Simulation summary

WMoO₄ (tungsten molybdenum oxide) (No. 8) was studied in PET-OMat-S+D3(BJ) (machine-learned potential), where its bulk modulus B equals 103 GPa.

Te (Pm-3m) was studied in PET-OMat-S (machine-learned potential), where its bulk modulus B equals 43 GPa. Experimentally, Te (P3121) has a bulk modulus of 23 GPa (measurement temperature between 1 and 300 K).

Within PBEsol, Nb₂ZrSiO₈ (No. 25) (in the unit cell of Nb₂ZrTiO₈) is found to have a mean distance to the closest neighbouring atom of 1.978 Å and a ⟨dNN⟩ (Si site, 4-fold coordination) of 1.945 Å.

Li₂TiWO₆ (lithium titanium tungsten oxide) (No. 146) (uniaxially strained by +1.2% along [0001]) was studied in HSE06, where its calculated band gap equals 4.23 eV.

TiMoN₂ (titanium molybdenum nitride) (No. 164) (under 5 GPa) was studied in MACE-MPA-0 (machine-learned potential), where its volume equals 9.8 Å^3/atom.

Within PBEsol, delta′-Ti₂N (No. 141) ((001) plane strained biaxially by -1.6%) is found to have a strain along the (001) plane normal of 0.920 %.

Within LDA, Ga₂PAs (No. 6) (Pm-type order, 56% pairs of dissimilar atoms) is found to have an E_f of -0.36 eV per atom.

Within PBEsol, FeB (iron boride) (No. 62) (uniaxially strained by +1% along [001]) is found to have a d_max from Fe to its first coordination shell of 2.143 Å and a ⟨ε⊥⟩ of -0.308 %.

Zr4Nb2CN5 (P-3m1) was studied in PBEsol, where its volume equals 11.4 Å^3/atom.

Within LDA, HfS₂ (hafnium sulfide) (No. 137) is found to have a softest optical mode frequency at q = 0 (negative if unstable) of -64.88 cm-1.

Within rSCAN, Sn₂STe (No. 123) is found to have an E_f of -0.24 eV per atom.

Within PBEsol, AgCoO₂ (silver cobalt oxide) (No. 166) is found to have a softest optical mode frequency at q = 0 (negative if unstable) of 89.66 cm-1.

NiTiSb (nickel titanium antimonide) (No. 216) (in the unit cell of NiMnSb) was studied in PW91, where its magnetization M equals 0.00 Bohr magnetons per atom.

Within GW (G0W0@PBE), h-BN (under biaxial strain of +1.5% in the (0001) plane, other dimensions fixed) is found to have a calculated direct gap Eg,dir of 4.767 eV. Experimentally, BN (hexagonal (layered), P63/mmc) has a smallest direct gap of 6.42 eV (film, 300 K, photocurrent excitation spectroscopy).

HfZrO₄ (hafnium zirconium oxide) (No. 88) was studied in PBE, where its calculated band gap equals 4.32 eV.

Within PBE, ZrPtS₄ (zirconium platinum sulfide) (No. 10) is found to have a conduction-band effective mass of 0.46 m0.

Within PBE, AgAl7 (R-3m) is found to have a DOS within ~0.2 eV of EF of 0.386 states/eV per atom.

YGaAl₂O₆ (yttrium gallium aluminum oxide) (No. 155) was studied in MACE-MPA-0 (machine-learned potential), where its softest optical mode frequency at q = 0 (negative if unstable) equals -170.6 cm-1.

Within LDA, MgSnSeTe (No. 123) (uniaxially strained by -1.5% along [110]) is found to have a strain energy Es of 1.948 meV atom⁻¹ and a σ (uniaxial, tension positive) of -1.791 GPa.

cubic double perovskite Ba₂ZnWO₆ (uniaxially strained by +1.2% along [110]) was studied in GLLB-SC, where its calculated direct gap Eg,dir equals 5.206 eV.

Within PBEsol, cubic SrF₂ is found to have a calculated band gap of 6.84 eV.

NaPbAs (sodium lead arsenide) (No. 129) was studied in PBE+D3(BJ), where its volume equals 29.5 Å^3/atom.

Within rev-vdW-DF2, AlB₃N₂As₂ (No. 25) (under 4 GPa) is found to have an a of 3.161 Å, a lattice parameter b of 5.847 Å, a c of 5.469 Å, a ρ of 3.897 g/cc and a mean distance to the closest neighbouring atom of 1.624 Å.

In₈P₅As₃ (No. 6) ([100] axis strained by +2.4%, remaining dimensions unchanged) was studied in GFN1-xTB (tight binding), where its strain energy Es equals 5.358 meV atom⁻¹ and its σ (uniaxial, tension positive) equals 2.608 GPa.

the Ga-Al-Bi compound GaAlBi₂ (No. 115) (uniaxially strained by -2% along [001]) was studied in PBE, where its ⟨ε⊥⟩ equals 0.659 %.

Within PBE, cubic perovskite BaMoO3 (Pm-3m) is found to have a bulk modulus B of 176 GPa.

Within LDA, BaZn₂As₂ (barium zinc arsenide) (No. 62) is found to have a volume of 21.7 Å^3/atom. As measured, it has a volume of 23.19 Å³/atom (diffraction).

the La-In compound LaIn₃ (No. 221) was studied in r²SCAN, where its DOS within ~0.2 eV of EF equals 0.511 states/eV per atom and its ⟨vF⟩ equals 6.193 10⁵ m/s.

Within PBEsol, LiNaCl2 (R-3m) (at 9 GPa) is found to have a calculated band gap of 6.41 eV.

Within MACE-MPA-0 (machine-learned potential), RbLiTi4O8 (F-43m) is found to have a softest optical mode frequency at q = 0 (negative if unstable) of 112.2 cm-1.

Within GFN1-xTB (tight binding), Al₂PAs (No. 156) (in the unit cell of Ga₂PAs) is found to have a C44 of 25.09 GPa, a polycrystalline Poisson's ratio ν (Hill average) of 0.231, a longitudinal wave velocity of the polycrystalline aggregate of 5.468 km/s, a transverse elastic wave velocity in the polycrystal of 3.235 km/s and a Debye characteristic temperature from elastic data of 374.2 K.

Within r2SCAN+rVV10, CdSnSe2 (P-6m2) (at 6 GPa) is found to have a DOS within ~0.2 eV of EF of 0.448 states/eV per atom.